DFT results

- Ca2C3 in I4/mmm: r2SCAN ΔE vs. competing phases 80 meV atom⁻¹
- rhombohedral Mn2Cr4SeS7 in R3m: r2SCAN ΔEf -1.1 eV per atom
- tetragonal LaBi2O4I in P4/mmm: PBE magnetic moment 0.0 μB per atom
- tetragonal CsRbNa2H4 in P4mm: r2SCAN magnetic moment 0.0 μB per atom
- orthorhombic MnSiB in Cmcm, treated as non-magnetic: r2SCAN modulus of rigidity (G) 73 GPa, modulus of elasticity 198 GPa
- tetragonal CsRu2P2 in I4/mmm: r2SCAN modulus of rigidity (G) 34.9 GPa, modulus of elasticity 87 GPa
- CoI6 in P42/n, transition: Néel: r2SCAN+U fit to orders Curie–Weiss temperature ΘCW from exchange parameters fitted to magnetic orderings -5 K, magnon band width W_mag (fit to spin configurations) 1 meV, spin-wave velocity (total-energy mapping) 0.5 km s⁻¹
- cubic K2ScIO6 in Fm-3m: PBE computed lowest direct bandgap 1.61 eV
- YBeBN in P4/nmm: PBE computed band gap Eg 0.0 eV
- orthorhombic silver antimony sulfide in Fdd2: r2SCAN+rVV10 computed band gap Eg 0.7 eV; vs expt.: AgSbS2 (phase not stated): band gap = 1.73 eV
- trigonal TiP2Se3S3 in P-3: HSE06 computed lowest direct bandgap 2.04 eV
- orthorhombic vanadium monoxide in Amm2: r2SCAN+U mass density 5.55 g/cm^3, ΔE vs. competing phases 25 meV atom⁻¹; vs expt.: VO (Fm-3m): density = 5.758 g/cm³
- cubic thallium tantalum selenide in I-43m: HSE06 computed band gap Eg 2.9 eV
- tetragonal NaAlSi in P4/nmm: r2SCANh mass density 2.10 g/cm^3, ΔE vs. competing phases -106 meV atom⁻¹
- rhombohedral Li2Eu2Te3 in R-3m: PBE average volume per atom 30 Å³ per atom
- rhombohedral Nd2Cd4Sb2As3 in R-3m: r2SCAN mass density 6.43 g/cm^3, ΔE vs. competing phases 53 meV atom⁻¹, D(EF) 0.20 per eV per atom
- Ge(OH)2 in P-3m1: r2SCAN+rVV10 magnetic moment 0.0 μB per atom
- cubic lithium thioantimonate in P-43m: HSE06 computed band gap Eg 2.4 eV
- Pb2MnWO6 in R-3: r2SCAN+U donor d-state share of the VB top or acceptor d-state share of the CB bottom (whichever is smaller) 53 %
- rhombohedral chromium nitride in R-3m: PBE magnetic moment 0.0 μB per atom
- monoclinic titanium trichloride in C2/m: r2SCAN+rVV10 magnetic moment 0.0 μB per atom
- tetragonal BaLa2FeS5 in I4/mcm: r2SCAN site magnetic moment (max.) 3.24 Bohr magnetons, magnetization 0.00 T, energy of the lowest non-ferromagnetic order relative to the ferromagnetic state -1 meV per magnetic atom
- monoclinic Cs3Co2O5 in Cm, pH: 7: a Pourbaix diagram (r2SCAN+U, with tabulated energies of ions and oxides) Pourbaix decomposition energy at pH 7 and 1.23 V 0.57 eV per atom, fraction of atoms, not counting oxygen and hydrogen, that pass into solution or the gas phase at pH 7 and a potential of 1.23 V 60 %, volume of oxygen-bearing solid decomposition products relative to the original volume at 1.23 V and pH 7 0.3
- hexagonal ReFeP in P-62m: r2SCAN ΔEf -0.3 eV per atom
- tetragonal lithium magnesium nitride in P4/nmm: HSE06 computed lowest direct bandgap 3.52 eV; vs expt.: LiMgN (alloy, Fm-3m): band gap = 3.3 eV
- cubic Tl3ScF6 in Fm-3m: r2SCAN0 magnetic moment 0.0 μB per atom
- LaLu2BiO6 in P21/m: r2SCAN ΔEf -3.2 eV per atom
- tetragonal BaAu2S2 in I41/amd: PBE magnetic moment 0.0 μB per atom
- MnNi4RuPt2 in I4/mmm: r2SCAN mass density 12.72 g/cm^3, ΔE vs. competing phases 61 meV atom⁻¹, cohesive energy 5.11 eV per atom, D(EF) 0.72 per eV per atom
- orthorhombic Li2Ir3B2 in Pbam: PBE magnetic moment 0.0 μB per atom
- tetragonal Ca3Al2Si2B12 in I4/mmm: r2SCAN mass density 2.57 g/cm^3, ΔE vs. competing phases 36 meV atom⁻¹, cohesive energy 5.52 eV per atom, D(EF) 0.18 per eV per atom
- trigonal LiYTe2 in P-3m1: HSE06 computed band gap Eg 1.6 eV